First-principles data

Crystal & Symmetry & Case & Theory & Volume [Å³ per atom] & lab value \\
\hline
tetragonal Mn$_{6}$IrNiN$_{2}$ & P4/mmm & under 2.5 GPa pressure & LDA & 10 & - \\
Fe6GaSn & P-6m2 & - & PET-OMat-S (machine-learned potential) & 13 & - \\
orthorhombic Rb$_{2}$Bi$_{3}$ & Fmmm & - & GGA-PBE & 45 & - \\
cubic SrSn$_{3}$Te$_{4}$ & Pm$\bar{3}$m & - & rSCAN & 34 & - \\
Sr3GeTe & P3m1 & - & MACE-MPA-0 (machine-learned potential) & 37 & - \\
monoclinic RuCoNi$_{2}$Si$_{8}$ & P2/m & under 5 GPa pressure & GFN1-xTB (tight binding) & 14 & - \\
trigonal ordered AlP$_{0.5}$As$_{0.5}$ & P3m1 & uniaxial strain ε = -0.8% along [0001] & SevenNet-l3i5 (machine-learned potential) & 22 & - \\
rhombohedral ordered ZnS$_{0.5}$Te$_{0.5}$ & R3m & -1.6% (0001) biaxial strain & PET-OMAD-S (machine-learned potential) & 23 & - \\
tetragonal NaAgPdH$_{4}$ & P4/nmm & - & GGA-PBE & 12 & - \\
cubic Cu$_{3}$Pt & Pm$\bar{3}$m & - & rev-vdW-DF2 & 13 & - \\
orthorhombic ZrSi$_{2}$O$_{6}$ & C222 & - & GGA-PBE & 17 & - \\
CdMg4Se5 & I-4m2 & - & PET-MAD-S 1.6 (machine-learned potential) & 27 & - \\
Ba4Ti2PtO10 & Cmce & - & GGA-PBEsol & 15 & volume = 14.81 Å³/atom (diffraction) \\
TaC & P63/mmc & - & SCAN & 13 & TaC (Fm-3m): volume = 11.04 Å³/atom (diffraction) \\
monoclinic ordered Hf$_{0.5}$Ti$_{0.5}$NbSi$_{2}$ & Pm & - & GGA-PBEsol & 15 & - \\
B2Nb2SO7 & Cm & -1% biaxial strain in the (010) plane & GGA-PBEsol & 10 & - \\